DFT results

- BN (P-6m2, no. 187), under biaxial strain of -1.5% in the (0001) plane: GFN1-xTB (tight binding) (remark: doubtful) electron effective mass 1.51 mₑ
- ordered Ga0.5Al1.5O3 (R-3, no. 148): GGA-PBEsol lattice parameter along the a axis 4.848 Å, c lattice constant 13.91 Å, ρ 4.342 g/cc, mean distance to the closest neighbouring atom 1.866 Å, shortest O–neighbor distance in the first coordination shell 1.842 Å, longest O bond length in the first coordination shell 2.007 Å
- KLaTiO4 (I4mm, no. 107): GW (G0W0@PBEsol) calculated smallest direct gap 3.989 eV; vs experiment: KLaTiO4 (P4/nmm): band gap = 4.09 eV (powder)
- TaNbO5 (Pm, no. 6): GLLB-SC (remark: doubtful) directional harmonic mean hole mass ⟨1/mh*⟩⁻¹ 2.309 mₑ
- B4N3As (Imm2, no. 44): LDA DOS within ~0.2 eV of EF 0.049 states/eV per atom
- ordered Mg0.25Zn0.75O (Cm, no. 8), (001) plane strained biaxially by +4.5%, remaining dimensions unchanged: PBE0@PBE calculated E_gap 3.35 eV; vs experiment: Mg0.25Zn0.75O (alloy, P63mc): band gap = 3.83 eV (film, optical absorption)
- Sc2SeTe2, sheet, uniaxial strain of -1.2% in the sheet plane, transverse to the shortest primitive vector: HSE06 calculated E_gap 1.21 eV
- PbReO3 (P63mc, no. 186): MACE-MPA-0 (machine-learned potential) (remark: doubtful: it relaxed to a cell whose proportions differ from the given one's by over 8%) B0 52 GPa
- L12 TaCo3 (Pm-3m, no. 221), 4.5 GPa: GGA-PBE DOS within ~0.2 eV of EF 0.962 states/eV per atom, avg. Fermi velocity vF 2.513 10⁵ m/s
- TiSi (Cmmm, no. 65), Cmmm starting structure: SCAN DOS within ~0.2 eV of EF 0.501 states/eV per atom
- Mo2Co (Fm-3m, no. 225), 1.5 GPa: GGA-PBEsol atomic volume 15.0 Å³/atom
- HfSnO4 (Cmmm, no. 65): LDA atomic volume 11.9 Å³/atom
- Hf3TaNb2C6 (P-3m1, no. 164), under biaxial strain of +1.2% in the (11-20) plane: PET-MAD-S 1.6 (machine-learned potential) atomic volume 11.9 Å³/atom
- BiVSe4 (P-6m2, no. 187): PBE+D3(BJ) DOS within ~0.2 eV of EF 0.538 states/eV per atom, spin polarization ratio near the Fermi energy -10.62 %, highest spin magnetic moment among all atomic sites 1.019 μ_B
- nantokite (CuCl), under biaxial strain of +0.75% in the (110) plane: GFN1-xTB (tight binding) lowest zone-center optical phonon frequency (negative if imaginary) 214.1 1/cm
- ordered Ta0.75Nb0.25P (P3m1, no. 156): r²SCAN ρ 8.020 g/cc, mean distance to the closest neighbouring atom 2.406 Å, lattice parameter along the a axis 3.467 Å, c lattice constant 15.11 Å, mean bond length between the P site and its 4 nearest neighbours 2.421 Å
- ordered Mg0.5Zn0.5SnO3 (Pm, no. 6), +1.5% axial strain along [010] at fixed cross-section: vdW-DF (remark: doubtful) directional harmonic mean hole mass ⟨1/mh*⟩⁻¹ 0.930 mₑ
- chalcopyrite LiInS2: GGA-PBE ρ 3.309 g/cc, mean distance to the closest neighbouring atom 2.464 Å, lattice parameter along the a axis 5.743 Å, c lattice constant 11.31 Å, mean bond length between the S site and its 4 nearest neighbours 2.475 Å; vs experiment: LiInS2 (orthorhombic, Pna21): density = 3.54 g/cm³
- CeGa2 (P6/mmm, no. 191): SevenNet-0 (machine-learned potential) atomic volume 22.5 Å³/atom
- WRuIrCo (Pmmm, no. 47), under uniaxial strain of -0.75% in the [100] direction: MACE-MPA-0 (machine-learned potential) (remark: without LO-TO splitting) highest phonon wavenumber at q = 0 (without LO–TO splitting) 205 1/cm
- Mn4HgPb (P-6m2, no. 187), under biaxial strain of +2.4% in the (10-10) plane: SevenNet-0 (machine-learned potential) atomic volume 18.6 Å³/atom
- MnSe (P63/mmc, no. 194): GGA-PBEsol (remark: not the ground state) magnetic moment per atom 2.14 μB/atom
- GeO2 (C2221, no. 20), under biaxial strain of +1% in the (001) plane: GGA-PBE electron effective mass 0.69 mₑ
- elpasolite-type Cs2AgInF6, under uniaxial strain of -1.5% in the [001] direction: GGA-PBEsol atomic volume 18.2 Å³/atom